optB88-vdW predicts that a neutral selenium-on-polonium antisite ($\mathrm{Se_{Po}}$) in Ba$_{3}$Se$_{2}$Po (space group No. 164) (24-site supercell, all Δμ = 0 relative to the elemental phases) (remark: doubtful: it includes the strain energy of another functional's geometry) has a formation energy of -1.02 eV.
PET-OMat-S (machine-learned potential) gives MnFe5Sn2 (space group Amm2) a transverse speed of sound in a polycrystal of 2.675 km/s and an elastic Debye temperature of 367.1 K.
GGA-PBEsol predicts that Pb substituting for Sb in La6RhSb2 (space group P31m) (1 in 6) has a substitution energy of 1.27 eV.
HSEsol gives gold replacing nickel ($\mathrm{Au_{Ni}}$) (site 2 of 2) in kagome-staircase Ni$_{3}$V$_{2}$O$_{8}$ (site fraction 1/6) (remark: doubtful: the moment doesn't fit the electron count, so bands are partly filled on this k-mesh) a calculated widest gap near the Fermi level of 1.539 eV, a calculated gap between filled and empty levels of 0.000 eV, a net spin moment of the cell of 10 μB and a largest spin moment on one atom of 1.702 μB. When undoped Ni3V2O8 (Kagome staircase, Cmce) is measured, the band gap is 2.29 eV (single crystal, 300 K, optical absorption).
GGA-PBEsol predicts that bismuth replacing titanium ($\mathrm{Bi_{Ti}}$) (site 2 of 2) in Ti$_{3}$NTe (space group No. 63) (site fraction 1/18) has a density of states within about 0.4 eV of the Fermi level of 0.663 states/eV per atom.
r2SCAN+SOC predicts that a neutral palladium-site vacancy ($\mathrm{V_{Pd}}$) (next to 10 Pd and 2 Pt) in Pt$_{2}$Pd$_{7}$ (space group No. 162) (Pd-rich limit, 27-atom supercell) (remark: doubtful: it includes the strain energy of another functional's geometry) has a formation energy of 1.22 eV.
r²SCAN gives RhCu$_{3}$Al$_{6}$ (11$\bar{2}$0) (space group No. 156) (8.3 Å thick film) a work function of 4.70 eV.
SevenNet-0 (machine-learned potential) predicts that Y$_{2}$Ni$_{2}$Te (space group No. 187) has a lowest optical phonon at the zone centre (negative if imaginary) of 85.53 cm⁻¹.
LDA predicts that a neutral gallium-on-arsenic antisite ($\mathrm{Ga_{As}}$) in ordered Ga$_{0.2}$Al$_{0.8}$P$_{0.8}$As$_{0.2}$ (space group No. 160) (cell size N$_{atoms}$ = 70) has a net spin moment of the cell of 0.000 μB and a largest spin moment on one atom of 0.000 μB.
r2SCAN+SOC gives AuBiOS (space group Cmme) a density of states within about 0.4 eV of the Fermi level of 0.050 states/eV per atom.
AM05 predicts that MnAuCuAl (space group No. 216) (remark: doubtful) has a density of states within about 0.4 eV of the Fermi level of 0.337 states/eV per atom and a spin polarisation near the Fermi level of -18.94 %.
HSE06+D3 gives SrI$_{2}$ (space group No. 166) an electron effective mass of 0.65 electron masses.
HSE predicts that HfNi$_{2}$Si$_{2}$ (100) (space group No. 129) (7.4 Å thick film) has a work function of 4.40 eV.
HISS gives ordered Mg$_{0.5}$Hg$_{0.25}$Zn$_{0.25}$S (space group No. 160) a calculated widest gap near the Fermi level of 2.583 eV, a calculated gap between filled and empty levels of 2.583 eV, a shear modulus (Hill average) of 23.15 GPa, a Young's modulus (Hill average) of 62.22 GPa, an elastic constant C11 of 102.1 GPa and an elastic constant C12 of 48.57 GPa.
GGA-PBEsol predicts that BaCu$_{2}$O$_{2}$ (space group No. 141) has a formation energy of -1.40 eV per atom.
PET-OMat-S (machine-learned potential) predicts that RbCuMnTeS (space group No. 20) (remark: not the ground state) has a bulk modulus of 26 GPa.